First-principles data

Q: What does r2SCAN+rVV10 shifted to the HSE06 gap give for CaHgBr2 [R-3m]?
A: The refractive index at long wavelengths is 1.93, the electronic permittivity is 3.74, the refractive index at 589 nm is 2.01, the birefringence at long wavelengths is 0.031, the birefringence at 589 nm is 0.048 and the Abbe number is 17.

Task: estimate the r2SCAN+U+rVV10 shifted to the HSE06 gap result for KMnVBr6 [C2/c].
Answer: refractive index at long wavelengths 1.87, electronic permittivity 3.51, refractive index at 589 nm 1.96, birefringence at long wavelengths 0.042, birefringence at 589 nm 0.088 and onset of direct absorption at 1 per μm 2.37 eV

Q: What does r2SCAN shifted to the HSE06 gap give for calcium selenate [I4_1/amd]?
A: The refractive index at long wavelengths is 1.71, the electronic permittivity is 2.92, the refractive index at 589 nm is 1.73, the birefringence at long wavelengths is 0.079, the birefringence at 589 nm is 0.083 and the Abbe number is 58.

Task: estimate the r2SCAN shifted to the HSE06 gap result for Li2AgHgF6 [P1].
Answer: refractive index at long wavelengths 1.67, electronic permittivity 2.77, refractive index at 589 nm 1.72, birefringence at long wavelengths 0.155, birefringence at 589 nm 0.203 and Abbe number 12

Task: estimate the r2SCAN shifted to the HSE06 gap result for KBaCoH6 [F-43m].
Answer: refractive index at long wavelengths 1.78, electronic permittivity 3.18, refractive index at 589 nm 1.82, Abbe number 34, onset of direct absorption at 1 per μm 4.45 eV and theoretical onset above band gap 0.15 eV

Q: What does r2SCAN+rVV10 shifted to the HSE06 gap give for KTcBr6Cl [P1]?
A: The refractive index at long wavelengths is 2.29, the electronic permittivity is 5.23, the refractive index at 589 nm is 2.67, the birefringence at long wavelengths is 0.715, the birefringence at 589 nm is 1.174 and the onset of direct absorption at 1 per μm is 2.33 eV.

Task: estimate the r2SCAN+U shifted to the HSE06 gap result for YMnGaO5 [Pbam].
Answer: refractive index at long wavelengths 2.15, electronic permittivity 4.63, refractive index at 589 nm 2.23, birefringence at long wavelengths 0.127, birefringence at 589 nm 0.151 and Abbe number 20

Q: What does r2SCAN+rVV10 shifted to the HSE06 gap give for Rb2PaI6 [Fm-3m]?
A: The refractive index at long wavelengths is 1.86, the electronic permittivity is 3.45, the refractive index at 589 nm is 1.90, the Abbe number is 27, the onset of direct absorption at 1 per μm is 4.19 eV and the theoretical onset above band gap is 0.98 eV.

Q: What does r2SCAN+rVV10 shifted to the HSE06 gap give for H2SeBr6 [C2/c]?
A: The refractive index at long wavelengths is 2.28, the electronic permittivity is 5.19, the refractive index at 589 nm is 2.50, the birefringence at long wavelengths is 0.203, the birefringence at 589 nm is 0.299 and the Abbe number is 6.5.

Q: What does r2SCAN+rVV10 shifted to the HSE06 gap give for calcium telluride [P6_3/mmc]?
A: The refractive index at long wavelengths is 2.40, the electronic permittivity is 5.78, the refractive index at 589 nm is 2.57, the birefringence at long wavelengths is 0.025, the birefringence at 589 nm is 0.020 and the onset of direct absorption at 1 per μm is 3.11 eV.

Q: What does r2SCAN+rVV10 shifted to the HSE06 gap give for Cd(H2PO4)2·2H2O [P2_1/c]?
A: The refractive index at long wavelengths is 1.56, the electronic permittivity is 2.43, the refractive index at 589 nm is 1.57, the birefringence at long wavelengths is 0.056, the birefringence at 589 nm is 0.058 and the Abbe number is 81.

Q: What does r2SCAN+rVV10 shifted to the HSE06 gap give for C40H32N2O2 [C2]?
A: The refractive index at long wavelengths is 1.88, the electronic permittivity is 3.52, the refractive index at 589 nm is 1.96, the birefringence at long wavelengths is 0.219, the birefringence at 589 nm is 0.257 and the Abbe number is 13.

Q: What does r2SCAN+U+rVV10 shifted to the HSE06 gap give for Rb2LiMnBr5 [Cmc2_1]?
A: The refractive index at long wavelengths is 1.74, the electronic permittivity is 3.03, the refractive index at 589 nm is 1.77, the birefringence at long wavelengths is 0.022, the birefringence at 589 nm is 0.024 and the Abbe number is 34.

Task: estimate the r2SCAN+rVV10 shifted to the HSE06 gap result for CaMn2Bi2 [P-3m1].
Answer: refractive index at long wavelengths 3.50, electronic permittivity 12.2, refractive index at 589 nm 4.15, birefringence at long wavelengths 0.074, birefringence at 589 nm 0.870 and onset of direct absorption at 1 per μm 1.24 eV

In the lab, YAlO3 (Pnma) shows a refractive index of 1.96 and a size of the birefringence of 0.017 (single crystal, at 589 nm). In the lab, YAlO3 (orthorhombic distorted perovskite (Pbnm), Pnma) shows an electronic permittivity of 3.7 (single crystal, along c, 300 K, spectroscopic ellipsometry).
Task: estimate the r2SCAN shifted to the HSE06 gap result for yttrium orthoaluminate [R-3c].
Answer: refractive index at long wavelengths 1.92, electronic permittivity 3.69, refractive index at 589 nm 1.94, birefringence at long wavelengths 0.046, birefringence at 589 nm 0.047 and Abbe number 57

Q: What does r2SCAN shifted to the HSE06 gap+SOC give for PbZr(PO4)2 [C2/m]?
A: The refractive index at long wavelengths is 1.81, the electronic permittivity is 3.26, the refractive index at 589 nm is 1.84, the birefringence at long wavelengths is 0.069, the birefringence at 589 nm is 0.075 and the Abbe number is 38.

Task: estimate the r2SCAN+rVV10 shifted to the HSE06 gap result for Rb4LaNp3S8 [R-3m].
Answer: refractive index at long wavelengths 2.31, electronic permittivity 5.36, refractive index at 589 nm 2.63, birefringence at long wavelengths 0.329, birefringence at 589 nm 0.590 and onset of direct absorption at 1 per μm 1.65 eV

Task: estimate the r2SCAN+rVV10 shifted to the HSE06 gap result for ordered Tl2Te0.5Se0.5 [P2_1/m].
Answer: refractive index at long wavelengths 3.99, electronic permittivity 15.9, refractive index at 589 nm 4.77, birefringence at long wavelengths 0.431, birefringence at 589 nm 0.766 and onset of direct absorption at 1 per μm 1.16 eV

Q: What does r2SCAN+U shifted to the HSE06 gap give for Nb2VO6 [P42/mnm]?
A: The refractive index at long wavelengths is 3.03, the electronic permittivity is 9.18, the refractive index at 589 nm is 2.11, the birefringence at long wavelengths is 0.190, the birefringence at 589 nm is 0.622 and the onset of direct absorption at 1 per μm is 0.97 eV.

Q: What does r2SCAN+U shifted to the HSE06 gap give for NaCoHP2O7 [P1]?
A: The refractive index at long wavelengths is 1.63, the electronic permittivity is 2.64, the refractive index at 589 nm is 1.64, the birefringence at long wavelengths is 0.049, the birefringence at 589 nm is 0.051 and the Abbe number is 72.

Task: estimate the r2SCAN+U shifted to the HSE06 gap result for Co2Mn3Sn(PO4)6 [P1].
Answer: refractive index at long wavelengths 1.81, electronic permittivity 3.28, refractive index at 589 nm 1.88, birefringence at long wavelengths 0.052, birefringence at 589 nm 0.056 and onset of direct absorption at 1 per μm 2.80 eV

Task: estimate the r2SCAN shifted to the HSE06 gap result for Na4RuN3 [Cc].
Answer: refractive index at long wavelengths 2.15, electronic permittivity 4.64, refractive index at 589 nm 2.09, birefringence at long wavelengths 0.327, birefringence at 589 nm 0.504 and onset of direct absorption at 1 per μm 1.81 eV

Task: estimate the r2SCAN shifted to the HSE06 gap result for K5O2Cl [I4/mcm].
Answer: refractive index at long wavelengths 1.69, electronic permittivity 2.85, refractive index at 589 nm 1.79, birefringence at long wavelengths 0.077, birefringence at 589 nm 0.084 and onset of direct absorption at 1 per μm 2.31 eV

Task: estimate the r2SCAN+U+rVV10 shifted to the HSE06 gap result for WTeCl9 [P-1].
Answer: refractive index at long wavelengths 2.23, electronic permittivity 4.96, refractive index at 589 nm 2.44, birefringence at long wavelengths 0.117, birefringence at 589 nm 0.162 and onset of direct absorption at 1 per μm 1.41 eV